Formula, Symmetry, Case, Functional, Remark, Result, experiment
HgPbTe2, "P3m1, No. 156", -, PET-OMat-S+D3(BJ) (machine-learned potential), -, volume 37.5 Å³/atom, -
AlGa3Bi4, P-43m, -, GGA-PBE, -, volume 33.5 Å³/atom, -
AlB5N5P, "Cm, No. 8", -, PET-MAD-S 1.6+D3(BJ) (machine-learned potential), without LO-TO splitting, top zone-centre optical mode 1411 cm⁻¹, -
MoSe2, -, "freestanding sheet, biaxially strained in plane by +0.5%", HSE06@PBE, -, ionization potential (IP) 5.41 eV, -
CoPd2PtSi4, "Pm, No. 6", -, LAK, -, density of states N(E) averaged over approximately E_F ± 0.2 eV 0.223 states/eV per atom, -
ordered Si0.5Ge0.5, "Ama2, No. 40", +1% [010] uniaxial strain, GGA-PBEsol, -, calculated minimum vertical band gap 0.358 eV, -
Cd3Be3S5Se, P3m1, -, GGA-PBEsol, without LO-TO splitting, top zone-centre optical mode 634 cm⁻¹, -
ScKO2, "I4_1/amd, No. 141", -, GGA-PBEsol, -, formation energy from the elements -2.51 eV atom⁻¹, -
ScInO3, R3c, -0.5% biaxial strain in the (10-10) plane, GGA-PBEsol, without LO-TO splitting, top zone-centre optical mode 628 cm⁻¹, -
Zr2PbSrO6, "Pmm2, No. 25", -, GGA-PBEsol, -, calculated band gap 3.21 eV, -
ordered ZnTe0.25Se0.5S0.25, "P-42m, No. 111", -, GGA-PBEsol, -, volume 22.9 Å³/atom, -
MoW2S4Se2, -, "freestanding sheet, biaxially strained in plane by -3%", r²SCAN, doubtful, ionization potential (IP) 5.89 eV, -
ordered Ga0.25Al0.75N, "Cm, No. 8", -0.5% isotropic strain within the (001) plane, GGA-PBEsol, -, longest Ga bond length in the first coordination shell 1.948 angstrom; lattice strain perpendicular to the (001) planes 0.356 %, -
Pb2Co2RuMn, "P-3m1, No. 164", -, r²SCAN, -, density of states N(E) averaged over approximately E_F ± 0.2 eV 0.457 states/eV per atom; spin polarisation of the electronic states near the Fermi level 12.70 %; largest local spin magnetic moment μ_spin 3.754 Bohr magnetons, -
FeBiLaScO6, "R3, No. 146", +0.8% isotropic strain within the (0001) plane, GGA-PBEsol, -, lattice strain perpendicular to the (0001) planes -0.885 %, -
AlB2P3, Amm2, -, HSEsol, -, calculated band gap 1.36 eV, -
ordered Ge0.25Si0.75O2, "C2/m, No. 12", -, HSE06@PBE, -, calculated band gap 5.92 eV, -
bcc Fe, Im-3m, -, GGA-PBE, -, magnetic moment 2.09 μB/atom, saturation moment per atom = 2.18 μB (mean moment per iron atom)
TiHfSnPbO6, "F-43m, No. 216", at a pressure of 9 GPa, GGA-PBEsol, -, cell length a 7.909 angstrom; crystal density 8.705 g/cc; average nearest-neighbour interatomic distance 2.107 angstrom; shortest Ti–neighbor distance in the first coordination shell 1.920 angstrom; longest Ti bond length in the first coordination shell 1.920 angstrom; volumetric change -4.298 %, -
ordered Ge2.5Si0.5N4, "F-43m, No. 216", -, PET-OMat-S (machine-learned potential), -, frequency of the lowest Γ-point optical mode (negative values denote imaginary frequencies) 143.5 cm⁻¹, -
CoSc3C4, "Immm, No. 71", -, LDA, -, volume 10.5 Å³/atom, "volume = 11.11 Å³/atom (293 K, diffraction)"
alpha-Ge, -, -, GGA-PBE, -, v_t (polycrystal) 2.936 km s⁻¹; elastic-constant Debye temperature T_D 335.1 K, "transverse speed of sound = 3.18 km/s (298 K, quasi-isotropic), Debye temperature = 374 K (pure)"
LiAl, P4/mmm, -, GGA-PBEsol, -, density of states N(E) averaged over approximately E_F ± 0.2 eV 0.258 states/eV per atom; average band velocity magnitude at E_F 10.93 10⁵ m/s, -
Hf4CN3, "Cmmm, No. 65", +1.5% [010] uniaxial strain, PET-OMat-S (machine-learned potential), -, volume 12.0 Å³/atom, -